Computed values

1. gadolinium scandate (GdScO3) (space group Pnma, No. 62): DFT-PBEsol a 5.716 angstrom, b-axis lattice constant 7.900 angstrom, c lattice constant 5.446 angstrom, mass per unit volume 6.758 g/cm³, average nearest-neighbour interatomic distance 2.115 angstrom, shortest nearest-neighbor distance 2.074 angstrom; vs experiment: a = 5.745, b = 7.931, c = 5.481 Å (orthorhombic perovskite, Pnma setting, powder X-ray diffraction, on the paper's own axes), density 6.638 g/cm³ (perovskite, from unit-cell volume)
2. Ba2HfZrO6 (space group P4/mmm, No. 123), substitutional fluorine impurity at the oxygen site (F_O) (next to 1 Hf and 1 Zr), with 4.17% fluorine: DFT-r2SCAN a 4.189 angstrom, c lattice constant 8.430 angstrom, average bond length at the dopant site (2 nearest neighbors) 2.230 angstrom, per-atom volume change ΔV/V0 0.466 %
3. FeNi2Br6 (space group C2/m, No. 12): rev-vdW-DF2 a 12.40 angstrom, b-axis lattice constant 3.653 angstrom, c lattice constant 10.44 angstrom, mass per unit volume 5.094 g/cm³, average nearest-neighbour interatomic distance 2.545 angstrom, lattice parameter β (conventional cell) 115.9 degrees
4. VRe2TaO8 (space group Cmmm, No. 65): DFT-PBE a 6.805 angstrom, b-axis lattice constant 6.886 angstrom, c lattice constant 5.670 angstrom